DFT results

PBEsol run on L12 MnPt₃, -0.8% biaxial strain in the (110) plane finished: atomic volume = 14.4 Å³/atom [measured: unstrained MnPt3 (Pm-3m): volume 14.80 Å³/atom (diffraction)]
HSE06 run on Ir1 Ti2 [I4/mmm] finished: atomic volume = 15.1 Å³/atom
r2SCAN run on Ag1 Li1 Rh4 [Pmmm] finished: atomic volume = 14.0 Å³/atom
PBEsol run on MgZn5O6 [P3m1] finished: atomic volume = 11.8 Å³/atom
PBEsol run on O4 Sn1 Zr1 [Cmmm] finished: atomic volume = 12.5 Å³/atom
r2SCAN+D3(BJ) run on Ag2 Ca1 Ge1 S4 [I222], +1.5% uniaxial strain along [100] finished: atomic volume = 21.3 Å³/atom
SevenNet-0 (machine-learned potential) run on Ca1 Cl4 Pb1 [P4/mmm] finished: atomic volume = 27.5 Å³/atom
LDA run on Sn1 Ti3 [Pm-3n] finished: atomic volume = 16.7 Å³/atom
MACE-MPA-0 (machine-learned potential) run on Cu1 In1 Te2 [R3m] finished: atomic volume = 31.2 Å³/atom [measured: Cu1 In1 Te2 (I-42d): volume 29.33 Å³/atom (diffraction)]
HSE06 run on Co1 Fe2 Mn1 [R-3m] finished: atomic volume = 13.4 Å³/atom
rVV10 run on SnTiO3 [P21/m] finished: atomic volume = 14.9 Å³/atom
HSE06 run on Au2 Ta1 [P6₃/mmc] finished: atomic volume = 17.5 Å³/atom